Within HSE06+D3, zinc-blende ZnTe is found to have a long-wavelength transverse optical (TO) phonon frequency of 190 cm⁻¹. As measured, ZnTe (F-43m) has a zone-centre TO phonon of 177 cm⁻¹ (sphalerite).
ScAu (Pm-3m) was studied in RPBE, where its a equals 3.439 Å. In the lab, it shows a = 3.37 Å (CsCl type, 298 K).
CsInCl3 (I4/m) (on the r2SCAN+rVV10 structure) was studied in r2SCAN0, where its computed bandgap energy equals 3.4 eV. Experimentally, it has an optical gap of 3.0 eV (charge-ordered distorted double perovskite, 300 K, optical absorbance).
NaNO2 (Imm2) was studied in HSE, where its K_0 equals 26 GPa. When NaNO2 (Imm2) is measured, the bulk modulus is 21.9 GPa (single crystal, diamond-anvil single-crystal XRD).
CeCo₃B₂ (P6/mmm) was studied in LAK, where its Ce spin magnetic moment m_s equals 0.77 μB and its Co spin magnetic moment m_s equals 1.16 μB.
Within GGA-PBEsol, CaZn₂N₂ (P3̄m1) is found to have a volume per atom of 12 Å³ per atom.
Within vdW-DF3-opt2, RbFeMo₂O₈ (P3̄m1) (remark: without LO-TO splitting) is found to have a highest optical phonon frequency at Γ of 933 cm⁻¹.
MnBr₂ (P3̄m1) was studied in PBE+D3 (remark: D3 may have made this false), where its Mn spin magnetic moment m_s equals 4.36 μB. In experiments on it, the ordered moment is 5 μB (CdI2 type, for Mn).
ZrS₃ (P2₁/m) was studied in HSEsol (remark: without LO-TO splitting), where its highest optical phonon frequency at Γ equals 557 cm⁻¹. Measurements on it find a highest zone-centre phonon of 527 cm⁻¹ (298 K, Ag mode, Raman).
RbCuZrSe₃ (Cmcm) was studied in PBE+D3, where its heat of formation equals -1.1 eV per atom.
Within revPBE, Hf₅Sn₃ (P6₃/mcm) is found to have a heat of formation of -0.3 eV per atom.
Within HSE06+D3, wolframite-type MgMoO₄ is found to have a volume per atom of 11 Å³ per atom. As measured, MgMoO4 (C2/m) has a volume of 13.23 Å³/atom (293 K, diffraction).